First-principles data

Q: What does DFT (r2SCAN) give for Ti6RuAs2 [No. 189]?
A: The volume per atom is 16.0 Å3/atom.

Q: What does DFT (r2SCAN) give for Sr2Ag2F7 [No. 12]?
A: The volume per atom is 20.7 Å3/atom.

Q: What does DFT (r2SCAN) give for Mg2In3Ga4 [No. 15]?
A: The volume per atom is 21.4 Å3/atom.

Q: What does DFT (r2SCAN) give for Mg5Rh6P [Immm]?
A: The volume per atom is 14.2 Å3/atom.

Task: estimate the DFT (r2SCAN) result for Ba2AuIn3Al4 [No. 115].
Answer: volume per atom 25.6 Å3/atom

Task: estimate the DFT (r2SCAN) result for Sr3Rh4Zn4 [No. 217].
Answer: volume per atom 21.0 Å3/atom

Q: What does DFT (r2SCAN) give for Er4PdGa12 [No. 229]?
A: The volume per atom is 18.1 Å3/atom.

Task: estimate the DFT (r2SCAN) result for BaCaCuGeSi2 [No. 69].
Answer: volume per atom 23.4 Å3/atom

Q: What does DFT (r2SCAN) give for La3Cu2Ge3 [No. 63]?
A: The volume per atom is 23.3 Å3/atom.

Q: What does r2SCAN+rVV10 give for La5Ag2N2 [No. 46]?
A: The volume per atom is 27.1 Å3/atom.

Task: estimate the DFT (r2SCAN) result for SrIn8 [I4/mmm].
Answer: volume per atom 27.4 Å3/atom

Task: estimate the r2SCAN+rVV10 result for Ca3MgBr2Cl6 [No. 12].
Answer: volume per atom 27.1 Å3/atom

Task: estimate the DFT (r2SCAN) result for TaNb2Pd [No. 99].
Answer: volume per atom 17.2 Å3/atom

Q: What does DFT (r2SCAN) give for Ca4Ir8As7 [P21/m]?
A: The volume per atom is 18.6 Å3/atom.
In experiments on it, the volume is 18.55 Å³/atom (diffraction).

Task: estimate the DFT (r2SCAN) result for Rb2PbUO6 [No. 225].
Answer: volume per atom 15.7 Å3/atom

Q: What does DFT (r2SCAN) give for Y2Au3Ga [No. 25]?
A: The volume per atom is 21.2 Å3/atom.

Q: What does r2SCAN+rVV10 give for K2Sn3Br8 [C2/m]?
A: The volume per atom is 37.1 Å3/atom.

Task: estimate the r2SCAN+rVV10 result for NaLiPbCl4 [No. 74].
Answer: volume per atom 25.6 Å3/atom

Task: estimate the DFT (r2SCAN) result for ordered CaPt2In0.5Al1.5 [No. 115].
Answer: volume per atom 19.6 Å3/atom

Task: estimate the DFT (r2SCAN) result for Sr6ZnAl2 [Immm].
Answer: volume per atom 39.7 Å3/atom

Task: estimate the r2SCAN+U result for BiV5O10 [No. 12].
Answer: volume per atom 11.4 Å3/atom

Task: estimate the DFT (r2SCAN) result for ordered SrAu3In0.5Al0.5 [No. 12].
Answer: volume per atom 24.1 Å3/atom

Task: estimate the DFT (r2SCAN) result for MgScGaO4 [No. 74].
Answer: volume per atom 10.9 Å3/atom

Task: estimate the DFT (r2SCAN) result for Li2ZrSe3 [No. 12].
Answer: volume per atom 20.8 Å3/atom

Task: estimate the DFT (r2SCAN) result for Ca5InGa4 [P4/mmm].
Answer: volume per atom 25.1 Å3/atom

Q: What does DFT (r2SCAN) give for LaY12In3 [P4/mmm]?
A: The volume per atom is 30.4 Å3/atom.

Task: estimate the DFT (r2SCAN) result for Sr2Mg4AlSn3 [P-4m2].
Answer: volume per atom 27.1 Å3/atom

Task: estimate the DFT (r2SCAN) result for Ti2Pd9Sb [No. 123].
Answer: volume per atom 15.3 Å3/atom

Q: What does DFT (r2SCAN) give for Eu3Cu8Sn4 [No. 186]?
A: The volume per atom is 18.9 Å3/atom.
Experiment gives it a volume of 19.27 Å³/atom (293 K, diffraction).

Task: estimate the r2SCAN+rVV10 result for Cs2AsTe3 [No. 14].
Answer: volume per atom 42.1 Å3/atom

Task: estimate the r2SCAN+rVV10 result for Ni2TiS3 [P21/m].
Answer: volume per atom 16.8 Å3/atom

Q: What does r2SCAN+rVV10 give for tin(II) carbonate [No. 62]?
A: The volume per atom is 13.7 Å3/atom.